Calculated properties

crystal  space group  case  method  remark  result  measured
LuSc2N3  Immm  -  hybrid DFT (HSE06)  -  formation energy per atom -1.97 eV atom⁻¹  -
BiTaO$_{4}$  P$\bar{1}$  -  DD-RSH-CAM with spin-orbit coupling  -  calculated bandgap difference (lowest direct − fundamental, DD-RSH-CAM) 0.02 eV  -
ScWSi  Pnma  (210) surface, slab: large  DFT (r2SCAN)  -  r²SCAN adsorption energy of O -2.43 eV  -
Sr$_{24}$Ti$_{7}$SiO$_{40}$  I$\bar{4}$m2  -  r2SCANh  -  theoretical density 4.79 g/cm³; ΔE vs. competing phases 63 meV atom⁻¹  -
Sr$_{17}$Cu$_{18}$AuP$_{18}$ (021) surface  C2  -  DFT (r2SCAN)  perhaps lowered by a distortion  surface energy per unit area 0.94 J m⁻²  -
HoTaN$_{2}$  Pnma  -  DFT (r2SCAN)  -  rigidity modulus 158 GPa; elastic modulus 389 GPa  -
Cu$_{16}$In$_{7}$RhO$_{32}$  C2  -  r2SCAN+U  -  maximum local magnetic moment 0.63 Bohr magnetons; μ$_{0M}$ 0.00 T; energy of the lowest non-ferromagnetic order relative to the ferromagnetic state -8 meV per magnetic atom  -
Mg$_{8}$Ga$_{16}$Si$_{8}$As$_{31}$P (22$\bar{3}$) surface  Cm  -  DFT (r2SCAN)  -  surface energy per unit area 0.73 J m⁻²  -
ErBiO$_{3}$ (011) surface  Ibca  -  r2SCAN+rVV10  -  surface energy per unit area 0.90 J m⁻²  -
MgBe$_{2}$Te$_{3}$  Cc  -  hybrid DFT (HSE06)  -  calculated minimum direct band gap 3.10 eV  -
Cs$_{4}$Mn$_{3}$Cl$_{10}$ (001) surface  I4/mmm  -  the study of adsorption in HSE06+D4 (starting from r2SCAN's structures)  -  CO adsorption energy (HSE06+D4) -0.14 eV  -
TiP  P63/mmc  (10-12) surface  DFT (r2SCAN)  -  surface energy per unit area 1.73 J m⁻²  -
Ti$_{2}$VPd  P4/mmm  -  DFT (r2SCAN)  -  rigidity modulus 53 GPa; elastic modulus 142 GPa  -
BaAg$_{2}$PbS$_{3}$  P2$_{1}$/c  -  r2SCAN+rVV10  -  mean atomic volume 25.1 Å^3/atom  -
Tl$_{4}$V$_{2}$O$_{7}$  P$\bar{3}$m1  -  hybrid DFT (HSE06)  -  calculated electronic band gap 3.26 eV  -
clinopyroxene CaZnGe$_{2}$O$_{6}$  -  -  DFT (r2SCAN)  -  theoretical density 4.81 g/cm³; ΔE vs. competing phases 16 meV atom⁻¹; E$_{coh}$ per atom 4.95 eV atom⁻¹  -
Sn5Se6  R-3m  -  r2SCAN+rVV10  -  formation energy per atom -0.43 eV atom⁻¹  -
YNiCuSi2  I-4m2  (102) surface, no spin  DFT (r2SCAN)  -  surface energy per unit area 1.68 J m⁻²  -
CaAu$_{3}$Ga$_{3}$  P2$_{1}$/m  interstitial Br  DFT (r2SCAN)  with one Ga atom pushed out of its site  ΔV on adding one Br atom 37.8 Å^3  -
BiScS$_{2}$ (11$\bar{1}$) surface  P2$_{1}$/m  -  r2SCAN+rVV10  -  E$_{vac}$ − E$_{F}$ 4.36 eV  -
CdZn3Se4  I-42m  neutral Cd vacancy, Cd-rich  r2SCAN+rVV10  -  defect formation enthalpy ΔH$_{f}$ 3.60 eV  -
Zn$_{26}$InS$_{27}$  F$\bar{4}$3m  -  r2SCANh  -  mean atomic volume 19.9 Å^3/atom  -
SrLaPt$_{8}$B$_{2}$ (10$\bar{1}$2) surface  P6/mmm  -  DFT (r2SCAN)  -  E$_{vac}$ − E$_{F}$ 4.45 eV  -
SiO$_{2}$  I$\bar{4}$2d  -  r2SCAN+rVV10  -  electron density-of-states effective mass 0.54 m0; m*$_{DOS}$,h 8.05 m0; smallest vertical gap to the next band up among states near the conduction band edge 3.03 eV; effective electron mass m$_{n}$* in the direction of lowest mass 0.54 m0; largest principal value of the conduction-band effective mass tensor 0.54 m0; energy separation between the CBM and the opposite-spin conduction band edge 0.00 eV  SiO2 (amorphous): electron mass = 0.5 m_e (film, tunnelling effective mass, thermally grown thin oxide, Fowler-Nordheim tunnelling)
Mg$_{2}$InTaO$_{6}$  R3  -  hybrid DFT (HSE06)  -  calculated electronic band gap 5.55 eV  -
LiCl  P6$_{3}$mc  -  DD-r2SCANH  -  calculated electronic band gap 9.66 eV  LiCl (Fm-3m): band gap = 9.4 eV
WN2  P6422  -  evGW0  -  calculated electronic band gap 1.66 eV  -
monoclinic CaGa$_{2}$O$_{4}$ (11$\bar{1}$) surface  -  -  DFT (r2SCAN)  -  surface energy per unit area 1.22 J m⁻²  -
YIn15Sb16  Cm  (010) surface  r2SCAN+rVV10  -  surface energy per unit area 0.48 J m⁻²  -
Y$_{2}$Te$_{3}$  Fddd  anion: Te  DFT (r2SCAN)  -  ΔE$_{rxn}$ for hydrolytic decomposition yielding H$_{2}$Te -0.71 eV per H₂O  -
Rb$_{3}$SbSe$_{3}$ (100) surface  P2$_{1}$3  -  r2SCAN+rVV10  about 0.7 eV more on a face of like energy  χ (semilocal DFT) 1.52 eV; ionisation energy I at the semilocal level 4.16 eV  -
HfTe$_{3}$ (102) surface  P2$_{1}$/m  -  r2SCAN+rVV10  perhaps lowered by a distortion  surface energy per unit area 0.30 J m⁻²  -